Simulation summary

compound & symmetry & case & method & remark & result & measured \\
\hline
HfZr$_{2}$S$_{3}$Te$_{3}$ & P1 & - & r²SCAN-L & doubtful: it includes the strain energy of another functional's geometry & formation energy per atom -1.36 eV atom⁻¹ & - \\
Ag$_{3}$In$_{5}$ & Pmm2 & V$_{In}^{×}$ defect (site 4 of 5), 32-atom cell & DFT-PBEsol & - & average displacement of first-nearest-neighbor atoms away from the defect site -0.236 Å; largest atomic shift in the host crystal 0.573 Å & - \\
MnAu$_{14}$Ge & Amm2 & Au$_{i}^{×}$ defect, 32-atom cell, from the pure elements & DFT-HSE06 & doubtful: it includes the strain energy of another functional's geometry & E$_{form}$ 1.75 eV & - \\
AgCd$_{2}$GaS$_{4}$ & I$\bar{4}$2m & Hg$_{Cd}$ defect, 1 in 8 & DD-RSH-CAM+SOC & - & computed largest gap near E$_{F}$ 2.472 eV; computed energy gap between occupied and unoccupied states 2.472 eV & undoped AgCd2GaS4 (Pmn21): band gap 2.15 eV (300 K) \\
MgPdGa & I4mm & - & DFT-HSE06 & - & DOS near E$_{F}$ (about ±0.2 eV) 0.236 states/eV per atom; mean carrier speed at the Fermi energy 10.39 10⁵ m/s & - \\
CdZn3O4 & I-42m & Sb substituting for Cd, 1 in 4 & DFT (LDA) & - & substitutional energy 1.48 eV & - \\
SrCaGa$_{2}$ & Amm2 & (010) surface plane, 6.2 Å film & DFT-PBEsol & - & average distance from each atom to its closest neighbor 2.871 Å; geometric slab thickness excluding atomic radii 4.324 Å; minimum distance between any two atoms 2.573 Å & - \\
HgPF6Br & P1 & - & PET-MAD-S 1.6+D3(BJ) (machine-learned potential) & - & G$_{VRH}$ 8.22 GPa; VRH Young's modulus 22.17 GPa; ν (Hill average) 0.349 & - \\
brownmillerite-type Ca$_{2}$Al$_{2}$O$_{5}$ & - & Ge$_{Al}$ defect (4-fold site), 1 in 8 & GW (G0W0@r²SCAN) & - & computed energy gap between occupied and unoccupied states 2.514 eV & - \\
Sc2ZrAl6 & P6/mmm & neutral Al-on-Zr antisite, 54-atom cell & DFT-HSE06 & - & DOS near E$_{F}$ (about ±0.4 eV) 0.282 states/eV per atom & - \\
BaMgAu$_{2}$Zn & I$\bar{4}$m2 & (100) surface plane, 8.7 Å film & PET-OMAD-S (machine-learned potential) & - & specific surface energy 0.72 J/m2 & - \\
Sc$_{2}$Ni$_{2}$Si & C2/c & (010) surface plane, 7.5 Å film & DFT-PBEsol & - & specific surface energy 1.86 J/m2 & - \\
TaVMoC$_{2}$ & R3m & Mo$_{V}^{×}$ defect, 35-atom cell & r²SCAN+SOC & - & DOS near E$_{F}$ (about ±0.4 eV) 0.579 states/eV per atom & - \\
Ti$_{2}$V$_{2}$CrC$_{5}$ & R3m & Ti$_{V}^{×}$ defect (site 2 of 2), 40-atom cell, from the pure elements & DFT-PBEsol & doubtful: the cells may differ in a second way, such as a distortion that only some of them made, so their differences needn't come from the stated change & E$_{form}$ -0.74 eV & - \\
BaHBr2 & P2/m & Eu substituting for Ba (10-fold site), 1 in 8 & B3PW91 & doubtful & computed largest gap near E$_{F}$ 3.803 eV & - \\
CaSnO3 & Pnma & P substituting for O (next to 2 Ca and 2 Sn), 1 in 24 & PBE0-1/3 & - & computed largest gap near E$_{F}$ 3.494 eV; computed energy gap between occupied and unoccupied states 3.494 eV; net spin magnetic moment per cell 1 Bohr magnetons; maximum spin magnetic moment on a single atom 0.509 Bohr magnetons & undoped CaSnO3 (orthorhombic perovskite, Pnma): band gap 4.4 eV \\
ScHfZr$_{2}$ & Pnma & (001) surface plane, 12.8 Å film & v2-sregTM & - & work function Φ 3.28 eV & - \\
Th$_{2}$S$_{2}$SeH$_{2}$ & - & Ce$_{Th}$ defect in a sheet, 12.5% Ce & DFT-PBEsol & - & computed largest gap near E$_{F}$ 1.236 eV; computed energy gap between occupied and unoccupied states 1.236 eV & - \\
Ba2Pt5Cu5 & Pmmm & neutral Cu vacancy (next to 4 Cu and 4 Pt), 24-atom cell & DFT-r2SCAN & - & DOS near E$_{F}$ (about ±0.4 eV) 0.406 states/eV per atom & - \\
Ni$_{2}$Pt$_{2}$AlSi$_{7}$ & Fmm2 & - & MACE-MPA-0 (machine-learned potential) & - & G$_{VRH}$ 35.80 GPa; VRH Young's modulus 99.34 GPa; highest zone-center phonon frequency of the computed cell 341.6 1/cm; ΔH$_{mix}$ relative to NiPtAl$_{4}$ (P4/mmm) and NiPtSi$_{4}$ (P4/mmm) -43.14 meV per atom; ν (Hill average) 0.388; longitudinal acoustic velocity (polycrystalline average) 5.382 km s⁻¹ & - \\
Sr$_{2}$Pt$_{2}$Al$_{3}$ & C2/m & (001) surface plane, 19.4 Å film & HISS & - & DOS near E$_{F}$ (about ±0.2 eV) 0.311 states/eV per atom & - \\
Be$_{2}$HgZn$_{3}$Te$_{6}$ & Cm & V$_{Zn}^{×}$ defect (site 3 of 3), 36-atom cell, from the pure elements & PET-OMat-S+D3(BJ) (machine-learned potential) & - & E$_{form}$ 1.73 eV & - \\
wurtzite MgTe & P63mc & Ir substituting for Mg, 2.78% Ir & DFT-r2SCAN & doubtful & computed largest gap near E$_{F}$ 1.109 eV & undoped MgTe (β, wurtzite, P63mc): band gap 3.49 eV (direct) \\
Hf$_{3}$VN$_{4}$ & Pm$\bar{3}$m & - & r²SCAN+D3(BJ) & not the ground state; doubtful: the cells may be in different spin or electronic states, so their differences needn't come from the stated change & ΔH$_{mix}$ relative to HfN (Fm$\bar{3}$m) and VN (Fm$\bar{3}$m) -62.09 meV per atom & - \\